Calculated properties

vdW-DF3-opt1 run on S5 Te1 Zr3 in P31m, No. 157 finished: formation energy from the elements = -1.58 eV/atom
DFT-r2SCAN run on Ag1 Pt1 Sb1 Zn1 in F-43m, No. 216 finished: lowest optical-branch frequency at the BZ center (negative for an imaginary mode) = -38.95 cm⁻¹
HISS run on Cd3 S1 Te4 Zn2 in Cm, No. 8, under biaxial strain of -3.6% in the (010) plane finished: calculated bandgap energy = 2.08 eV
DFT-PBEsol run on BaSi2 in P6/mmm (remark: without LO-TO splitting) finished: top zone-centre optical mode = 438 cm⁻¹ [observed: BaSi2 (orthorhombic, Pnma): highest zone-centre phonon = 486 cm⁻¹ (film, Raman microscopy)]
LDA+SOC run on Au5 Sb1 Zr1 in P4/mmm, No. 123 finished: DOS near E_F (about ±0.2 eV) = 0.546 states/eV per atom
DFT-HSE06 run on Cu2 In2 S1 Te3 in C2, No. 5 finished: effective mass of electrons = 0.10 m_e
PBEsol on HSE06 bands+SOC run on zinc-blende CdS in F-43m, -0.75% uniaxial strain along [111] finished: direction-averaged μ_e at room temperature = 419.3 cm²/Vs, electron mobility parallel to the applied stress at room temperature = 413.7 cm²/Vs, average μ_e perpendicular to the stress direction at room temperature = 422.1 cm²/Vs, one-third of the trace of the hole mobility tensor at room temperature = 32.76 cm²/Vs, μ_p (∥ stress, 300 K) = 50.76 cm²/Vs, mean transverse hole mobility μ_h (⊥ loading axis, T = 300 K) = 23.76 cm²/Vs [observed: unstrained CdS (P63mc): hole mobility = 0.005 m²/(V s) (300 K, pure); unstrained CdS (sphalerite, F-43m): electron mobility = 20 cm²/(V s)]
PET-MAD-S 1.6 (machine-learned potential) run on As2 Ga1 Sb1 in R-3m, No. 166, in the GaAlAs2 lattice finished: lowest optical-branch frequency at the BZ center (negative for an imaginary mode) = 101.6 cm⁻¹